First-principles data

Q: What does GW (G₀W₀@PBE) give for Ga5PAs4 (I-4)?
A: The theoretical direct gap Eg,dir is 1.198 eV.
In the lab, Ga5PAs4 (alloy, F-43m) shows a band gap of 1.62 eV (300 K).

Task: estimate the PBEsol result for orthorhombic Sn₂BiNbO₆ (Amm2) (remark: without LO-TO splitting).
Answer: highest optical phonon frequency at Γ 780 1/cm

Task: estimate the PBE result for cubic ZnSc₂O₄ (Fd-3m) (remark: without LO-TO splitting).
Answer: highest optical phonon frequency at Γ 603 1/cm

Q: What does PET-OMat-S (machine-learned potential) give for monoclinic Nb₄AsP₃ (C2)?
A: The formation energy per atom is -0.9 eV per atom.